First-principles data

When Ge9Si (R3m) is calculated with PBE, the atomic volume is 23.4 Å³/atom.
When In2Au2O3S3 (C2) (biaxial ε∥ = -1%, (100) plane) is calculated with SevenNet-0 (machine-learned potential), the atomic volume is 19.1 Å³/atom.
When PdNiGe2 (Pmn2_1) (ε_[010] = -2.4%, uniaxial) is calculated with PET-OMat-S (machine-learned potential), the atomic volume is 15.2 Å³/atom.
We ran r²SCAN on GeSi3 (R3m) and found that its atomic volume is 20.7 Å³/atom.
In experiments on unstrained Cu2ZnSnSe4 (I-42m), the volume is 22.93 Å³/atom (diffraction). When Cu2ZnSnSe4 (I-42m) (biaxial ε∥ = +0.5%, (100) plane) is calculated with PBE, the atomic volume is 24.0 Å³/atom.
Experimentally, unstrained Ni3Se2 (R32) has a volume of 15.22 Å³/atom (diffraction). When rhombohedral Ni3Se2 (R32) (biaxial ε∥ = -0.5%, (0001) plane) is calculated with PBEsol, the atomic volume is 14.4 Å³/atom.
We ran PET-OMat-S (machine-learned potential) on CoIr (P4mm) and found that its atomic volume is 12.8 Å³/atom.
We ran PET-OMat-S+D3(BJ) (machine-learned potential) on CdZnNb2S7 (C2) (biaxial ε∥ = -0.75%, (001) plane) and found that its atomic volume is 23.4 Å³/atom.
When MgLa6Ga (P4/mmm) is calculated with PET-OMAD-S (machine-learned potential), the atomic volume is 30.1 Å³/atom.
We ran PBE+D3(BJ) on InSbSeTe2 (P21/m) and found that its atomic volume is 29.0 Å³/atom.
As measured, NiTe2 (P-3m1) has a volume of 22.94 Å³/atom (diffraction). We ran LDA on melonite (NiTe2) and found that its atomic volume is 21.4 Å³/atom.
We ran PET-OMAD-S (machine-learned potential) on Pb3Ag3AsP2 (P-6) and found that its atomic volume is 21.2 Å³/atom.
When Sc2AgTiN4 (P-6m2) (-1.5% biaxial strain in the (0001) plane) is calculated with PBEsol, the atomic volume is 12.5 Å³/atom.
We ran MEAM (force field) on MoPt5 (Cm) (+1% biaxial strain in the (001) plane) and found that its atomic volume is 15.1 Å³/atom.
When CdZnTe2 (R-3m) is calculated with PBEsol, the atomic volume is 25.4 Å³/atom.
Experiment gives MoN (P63mc) at ambient pressure a volume of 10.01 Å³/atom (diffraction). We ran r2SCAN+rVV10 on delta2-MoN (pressure: 10 GPa) and found that its atomic volume is 9.7 Å³/atom.
When Pb2Ti2P3Cl3 (P-6m2) (pressure: 1 GPa) is calculated with r²SCAN, the atomic volume is 20.6 Å³/atom.
When MnFe3 (P4/mmm) (biaxial ε∥ = -2%, (110) plane) is calculated with SevenNet-l3i5 (machine-learned potential) (remark: doubtful: it relaxed to a cell whose proportions differ from the given one's by over 8%), the atomic volume is 11.1 Å³/atom.
We ran PBE on PtNi3Si4 (Pm) (+2.4% biaxial strain in the (010) plane) and found that its atomic volume is 13.3 Å³/atom.
When CaPbSn2O6 (Pmm2) is calculated with r²SCAN, the atomic volume is 13.5 Å³/atom.
When Y4Sc2InGaN8 (Cm) is calculated with CHGNet 0.3.0 (machine-learned potential), the atomic volume is 13.2 Å³/atom.
Experimentally, unstrained InTe (Fm-3m) has a volume of 29.22 Å³/atom (diffraction). We ran PBE on rock-salt InTe (ε_[001] = -2%, uniaxial) and found that its atomic volume is 30.7 Å³/atom.
When MoTiTe4 (P4/mmm) (biaxial ε∥ = -0.75%, (001) plane) is calculated with PBEsol, the atomic volume is 24.8 Å³/atom.
We ran WC on tetragonal SnP and found that its atomic volume is 21.9 Å³/atom.